1. cubic InSn (Pm-3m): HSE03 N(E) within ~0.2 eV of EF 0.437 states/eV per atom, average vF 15.25 10⁵ m/s
2. trigonal SSe2TeV2 (P3m1): TM computed energy gap 0.0 eV
3. 3R-MoS2, uniaxial [1-100] strain of +1%: r2SCAN+D3(BJ) atomic volume 18 Å³ per atom; vs measured: unstrained MoS2 (R3m): volume = 17.73 Å³/atom (diffraction)
4. tetragonal AuCu2Se4V (P-42m): PBEsol (remark: without LO-TO splitting) maximum zone-center phonon frequency (no LO-TO splitting) 329 cm^-1
5. NaLuPo2 (R-3m), +2.4% uniaxial strain along [11-20]: PBEsol lowest optical-branch frequency at the BZ center (negative for an imaginary mode) 68.17 cm^-1
6. δ-NOTa, biaxially strained by +1.5% in the (001) plane: PET-OMAD-S (machine-learned potential) atomic volume 13 Å³ per atom; vs measured: unstrained NOTa (P21/c): volume = 10.66 Å³/atom (diffraction)
7. orthorhombic C3NNb2Ti2 (Cmmm): PBEsol computed energy gap 0.0 eV
8. tetragonal NbRu5Si4 (P4/mmm): PBEsol E_form -0.6 eV per atom
9. trigonal As3In6NP2 (P3m1): r2SCAN lattice parameter along the a axis 4.148 Å, lattice parameter c 20.38 Å, density 5.413 g/cm^3, mean NN distance 2.490 Å
10. Rb3WO3F3 (R3): HISS (remark: without LO-TO splitting) maximum zone-center phonon frequency (no LO-TO splitting) 972 cm^-1
11. Hf2TiGeC4 (P3m1): rSCAN (remark: doubtful: the cell isn't fully relaxed) computed direct band gap 1.364 eV
12. orthorhombic IrRuY (Imma): HSE06 computed energy gap 0.0 eV
13. tetragonal ordered TiGe0.5Si1.5 (P4/nmm): r2SCAN atomic volume 15 Å³ per atom
14. trigonal CV2 (P-3m1), +3.6% shear deformation between [0001] and [1-100]: HSE06 lowest optical-branch frequency at the BZ center (negative for an imaginary mode) 198.1 cm^-1
15. rhombohedral KScSeTe (R3m): optB88-vdW computed energy gap 0.9 eV
16. Sc3HfZr2Ru6 (Immm): vdW-DF2 N(E) within ~0.4 eV of EF 0.558 states/eV per atom, enthalpy of mixing ΔH_mix from the Fm-3m end members ScZrRu2 and ScHfRu2 0.099 meV atom⁻¹
17. monoclinic Br3HgLi (C2/m), biaxially strained by -1% in the (001) plane: r2SCAN+D3(BJ) (remark: without LO-TO splitting) maximum zone-center phonon frequency (no LO-TO splitting) 283 cm^-1
18. trigonal C3Si2Ti (P3m1), (10-10)-plane biaxial strain: +1%, cell clamped out of plane: HLE17 computed direct band gap 1.349 eV
19. tetragonal Ga2GeSe (I-42d), under an applied pressure of 2 GPa: HSE06 atomic volume 23 Å³ per atom
20. monoclinic Ag2BaSSiTe3 (Cm): BEEF-vdW mh* (harmonic average over directions) 0.517 m_e
21. B1 OZn, uniaxial [001] strain of -1%: HSE06 atomic volume 10 Å³ per atom; vs measured: unstrained OZn (P63mc): volume = 11.90 Å³/atom (293 K, diffraction)
22. ZrTi2W (P4/mmm): PBEsol computed energy gap 0.0 eV
23. MgZn3Te4 (P-43m), +1.5% biaxial strain in the (110) plane: MACE-MPA-0+D3(BJ) (machine-learned potential) atomic volume 30 Å³ per atom
24. orthorhombic Ir3Mg (Imm2), biaxially strained by -2.25% in the (001) plane: r2SCAN lattice parameter along the a axis 2.687 Å, b 8.604 Å, lattice parameter c 4.843 Å, density 17.83 g/cm^3, mean NN distance 2.633 Å, smallest first-neighbour distance of magnesium 2.627 Å